{"compound": "VNi4Ga", "space_group": "P-1", "method": "PET-OMat-S (machine-learned potential)", "V/N [Å³/atom]": 11.6}
{"compound": "TlAuI6", "space_group": "C2/m", "method": "PET-MAD-S 1.6 (machine-learned potential)", "V/N [Å³/atom]": 41.3}
{"compound": "orthorhombic BaSr3Zn8Al2Sn6", "space_group": "#42", "method": "HSE06", "V/N [Å³/atom]": 23.9}
{"compound": "orthorhombic Ag3AsS4", "space_group": "#31", "lab value": "volume = 22.33 Å³/atom (diffraction)", "method": "PBEsol", "V/N [Å³/atom]": 21.7}
{"compound": "tetragonal GeP", "lab value": "GeP (C2/m): volume = 20.75 Å³/atom (90 K, diffraction)", "method": "r²SCAN+D3(BJ)", "V/N [Å³/atom]": 17.5}
{"compound": "Ga4PAs2Sb", "space_group": "I-4", "method": "PET-OMat-S (machine-learned potential)", "V/N [Å³/atom]": 24.5}
{"compound": "monoclinic Ta4Se3S5", "space_group": "#8", "method": "SCAN+rVV10", "V/N [Å³/atom]": 20.8}
{"compound": "ScGa3N4", "space_group": "P-43m", "method": "HSE06", "V/N [Å³/atom]": 12.1}
{"compound": "Al4SiN2S", "space_group": "Fmm2", "method": "r2SCAN", "V/N [Å³/atom]": 15.1}
{"compound": "monoclinic Sr6TeS4Se", "space_group": "#12", "method": "MACE-MPA-0 (machine-learned potential)", "V/N [Å³/atom]": 30.1}
{"compound": "Ba4AsBr5", "space_group": "Immm", "method": "PBEsol", "V/N [Å³/atom]": 38.8}
{"compound": "rhombohedral Y3C2", "space_group": "#166", "method": "SevenNet-l3i5 (machine-learned potential)", "V/N [Å³/atom]": 21.4}
{"compound": "PbGe4SeSTe3", "space_group": "Cm", "method": "r2SCAN", "V/N [Å³/atom]": 27.2}
{"compound": "tetragonal Hf2Au3", "space_group": "#129", "method": "MACE-MPA-0 (machine-learned potential)", "V/N [Å³/atom]": 18.9}
{"compound": "orthorhombic NiTi", "space_group": "#62", "lab value": "NiTi (P21/m): volume = 13.68 Å³/atom (diffraction)", "method": "r²SCAN+rVV10", "V/N [Å³/atom]": 13.2}
{"compound": "orthorhombic Rh14SiGe", "space_group": "#42", "method": "r2SCAN", "V/N [Å³/atom]": 13.7}
{"compound": "monoclinic NiCu2Sn4", "space_group": "#12", "method": "r²SCAN+rVV10", "V/N [Å³/atom]": 18.7}
{"compound": "AlGaGe2Se2", "space_group": "P2/m", "method": "r²SCAN+rVV10", "V/N [Å³/atom]": 24.2}
{"compound": "tetragonal MgPd2Zn", "space_group": "#123", "method": "r2SCAN", "V/N [Å³/atom]": 14.7}
{"compound": "D022 NbAl3", "space_group": "#139", "method": "PBEsol", "V/N [Å³/atom]": 15.6}
{"compound": "monoclinic Co6Ga2Al4ZnIn", "space_group": "#12", "method": "PET-OMat-S (machine-learned potential)", "V/N [Å³/atom]": 13.7}
{"compound": "triclinic SrCaAg", "space_group": "#2", "method": "r2SCAN", "V/N [Å³/atom]": 35.6}
{"compound": "monoclinic Al3In2GaP4As2", "space_group": "#8", "method": "PBEsol", "V/N [Å³/atom]": 22.8}
{"compound": "cubic GaMg3", "space_group": "#221", "method": "PET-MAD-S 1.6 (machine-learned potential)", "V/N [Å³/atom]": 20.0}